With r²SCAN, we obtain for Li3PdH3 [P4/mmm] an atomic volume of 9.2 Å³ per atom.
With r²SCAN, we obtain for BeCTi [P6_3/mmc] an atomic volume of 8.6 Å³ per atom.
Calculations on Br8PbSc2 [P2] with rev-vdW-DF2 yield an atomic volume of 31.9 Å³ per atom.
With r2SCAN+rVV10, we obtain for Bi3BrCl3Sb [C2/m] an atomic volume of 31.9 Å³ per atom.
Measurements on Au2O4Sr (I41/a) find a volume of 13.88 Å³/atom (diffraction). With r²SCAN, we obtain for Au2O4Sr [I4_1/a] an atomic volume of 14.1 Å³ per atom.
With r²SCAN, we obtain for CaH5LuNi [I4mm] an atomic volume of 9.5 Å³ per atom.
With GGA-PBE, we obtain for NbIrB [Pnma] an atomic volume of 12.7 Å³ per atom.
Calculations on RbSbTeZn2 [I4mm] with HSE yield an atomic volume of 30.6 Å³ per atom.
With r2SCAN+rVV10, we obtain for NbO2I [Pnma] an atomic volume of 19.3 Å³ per atom.
With r²SCAN, we obtain for AuSeSn [P2_13] an atomic volume of 23.8 Å³ per atom.
When PtTi3 (Pm-3n) is measured, the volume is 15.91 Å³/atom (diffraction). With r²SCAN, we obtain for A15 PtTi3 an atomic volume of 16.1 Å³ per atom.
Calculations on PtS4TiTl2 [I4/mcm] with GGA-PBE yield an atomic volume of 24.8 Å³ per atom.
Calculations on Ba3SiO [Pnma] with HSE yield an atomic volume of 30.8 Å³ per atom.
Experimentally, HoCu2In (Fm-3m) has a volume of 17.77 Å³/atom (diffraction). Calculations on HoCu2In [Fm-3m] with r²SCAN yield an atomic volume of 17.6 Å³ per atom.
Calculations on CsBeH3 [Pnma] with r2SCAN+rVV10 yield an atomic volume of 16.6 Å³ per atom.
With r2SCAN+rVV10, we obtain for K3RhH4F10 [P-1] an atomic volume of 13.0 Å³ per atom.
With r²SCAN, we obtain for BaNa2OS4U [P4/mmm] an atomic volume of 23.6 Å³ per atom.
Calculations on B2CoNb2 [P4/mbm] with r²SCAN yield an atomic volume of 11.3 Å³ per atom.
Calculations on La2LiO6P [C2] with r2SCAN+rVV10 yield an atomic volume of 13.3 Å³ per atom.
With r²SCAN, we obtain for Mg4BeSi10O25 [Ccc2] an atomic volume of 13.8 Å³ per atom.
Calculations on C2Sn2Ti3 [P-3m1] with r²SCAN yield an atomic volume of 15.0 Å³ per atom.
Calculations on Br3LiSn [Cm] with r2SCAN+rVV10 yield an atomic volume of 29.6 Å³ per atom.
With r²SCAN, we obtain for Mn2Rh4SnGe [R-3m] an atomic volume of 14.5 Å³ per atom.
Calculations on AgInPb2S4 [C2/m] with r²SCAN yield an atomic volume of 23.4 Å³ per atom.